Calculations on rhombohedral PtCu<sub>3</sub>RuTa [R3m] with r2SCAN+SOC yield a calculated bandgap of 0.00 eV.
Calculations on triclinic LuY<sub>3</sub>S<sub>4</sub>Te<sub>2</sub> [P-1] (ordering with P-1 symmetry, 36% of pairs unlike) with r2SCANh yield a calculated bandgap of 2.69 eV.
Calculations on Be4Mg2SeTe5 [Cm] (at 3 GPa) with BEEF-vdW yield a calculated bandgap of 2.22 eV.
With B1WC, we obtain for rhombohedral BiCd<sub>2</sub>AcO<sub>6</sub> [R3] (ordering with R3 symmetry, 40% of pairs unlike) a calculated bandgap of 2.02 eV.
With SG4, we obtain for CaLaAlSn [Amm2] a calculated bandgap of 0.00 eV.
With N12-SX, we obtain for hexagonal W<sub>3</sub>Se<sub>2</sub>Te<sub>4</sub> [P-6m2] (-1% equibiaxial strain in (0001)) a calculated bandgap of 0.83 eV.
Calculations on trigonal SrGe<sub>2</sub>Te<sub>3</sub> [P-3m1] with HSE12 yield a calculated bandgap of 1.75 eV.
With HSE06 hybrid DFT, we obtain for chalcopyrite InAuS<sub>2</sub> (lattice fixed to that of AgInS<sub>2</sub>) a calculated bandgap of 0.28 eV.
With HISS, we obtain for monoclinic C<sub>20</sub>H<sub>8</sub>Cl<sub>4</sub>N<sub>2</sub> [P2<sub>1</sub>/c] (3 GPa) a calculated bandgap of 0.81 eV.
With HSE06 hybrid DFT, we obtain for tetragonal Al<sub>2</sub>AuCuSe<sub>4</sub> [I-4] (4 GPa) a calculated bandgap of 2.00 eV.
With HSE06 hybrid DFT, we obtain for double perovskite NbCrSr<sub>2</sub>O<sub>6</sub> ((001)-layered antiferromagnetic order) a calculated bandgap of 3.30 eV. As measured, NbCrSr2O6 (Fm-3m) has a band gap of 2.36 eV (diffuse reflectance).
Calculations on cubic Pd<sub>5</sub>La [F-43m] (lattice fixed to that of LaCu<sub>5</sub>) with r2SCAN meta-GGA yield a calculated bandgap of 0.00 eV.
Calculations on LaPtAlO6 [P312] (-2% biaxial strain in the (10-10) plane) with vdW-DF3-opt1 yield a calculated bandgap of 0.00 eV.
With DFT (PBEsol), we obtain for cubic Co<sub>3</sub>Ti [Pm-3m] (lattice fixed to that of ZrCo<sub>3</sub>) a calculated bandgap of 0.00 eV.
Calculations on C7H5As [Pc] with evGW0@r2SCAN yield a calculated bandgap of 4.76 eV.
Calculations on orthorhombic Ca<sub>3</sub>C [Cmme] with HSE06 hybrid DFT yield a calculated bandgap of 0.00 eV.
Calculations on hexagonal Fe<sub>6</sub>HfGe<sub>4</sub>Si<sub>2</sub> [P6/mmm] with HSE12s yield a calculated bandgap of 0.00 eV.
Calculations on rhombohedral Bi<sub>2</sub>Se<sub>2</sub>Te [R3m] with PBE0 yield a calculated bandgap of 1.33 eV. In experiments on Bi2Se2Te (alloy, R-3m), the band gap is 0.25 eV (ARPES at 10-80 K).
With HSE03, we obtain for trigonal Sn<sub>3</sub>HfS<sub>6</sub>Se<sub>2</sub> [P3m1] (+3% biaxial strain parallel to (10-10), zero out-of-plane strain) a calculated bandgap of 0.95 eV.
Calculations on TiNi2Al [Fm-3m] (+1.6% biaxial strain in the (001) plane) with r2SCAN meta-GGA yield a calculated bandgap of 0.00 eV. Experimentally, unstrained TiNi2Al (Heusler, Fm-3m) has a band gap of 0 eV (a metal, no gap).
With HSEsol, we obtain for alpha-manganese sulphate (-1.2% equibiaxial strain in (001)) a calculated bandgap of 4.80 eV.
Calculations on trigonal Ga<sub>2</sub>SSe<sub>2</sub> [P-3m1] with r2SCAN+rVV10 (remark: doubtful: so small a gap may close between the k-points) yield a calculated bandgap of 0.04 eV.
With HSE06 hybrid DFT, we obtain for hexagonal palladium monogermanide (PdGe) [P6<sub>3</sub>/mmc] a calculated bandgap of 0.00 eV.
With PBE0, we obtain for orthorhombic copper aluminum telluride (CuAlTe<sub>2</sub>) [Pmn2<sub>1</sub>] a calculated bandgap of 1.63 eV. As measured, CuAlTe2 (I-42d) has a band gap of 2.06 eV (approximate).
With GAM, we obtain for tetragonal In<sub>4</sub>N<sub>2</sub>AsSb [P-4m2] ([100] axis strained by +1.5%, remaining dimensions unchanged) a calculated bandgap of 0.00 eV.
With GW (G0W0 from PBEsol), we obtain for orthorhombic SnZrCa<sub>2</sub>O<sub>6</sub> [Pmm2] a calculated bandgap of 4.82 eV.
With HSE06 hybrid DFT, we obtain for rhombohedral AlYCO [R-3m] a calculated bandgap of 1.28 eV.
With OFR2, we obtain for TaPt6Sn [P4/mmm] (-1.5% biaxial strain in the (001) plane) a calculated bandgap of 0.00 eV.
Calculations on monoclinic Ba<sub>2</sub>SiSSe<sub>3</sub> [P2<sub>1</sub>/m] with HSE12 yield a calculated bandgap of 3.63 eV.
With HSE06 hybrid DFT, we obtain for α-cristobalite silicon dioxide [P4<sub>1</sub>2<sub>1</sub>2] (shear strain of +4.5% between the [001] and [110] directions) a calculated bandgap of 7.34 eV. As measured, unstrained SiO2 (quartz, P3121) has a band gap of 9.0 eV (approximate).
Calculations on In2GaAlSb4 [Amm2] with SCAN yield a calculated bandgap of 0.00 eV.
Calculations on tetragonal ordered Sr<sub>2.5</sub>Ca<sub>0.5</sub>Li<sub>2</sub> [P4/mmm] (lattice fixed to that of Sr<sub>5</sub>CaMg<sub>4</sub>) with DFT (PBEsol) yield a calculated bandgap of 0.00 eV.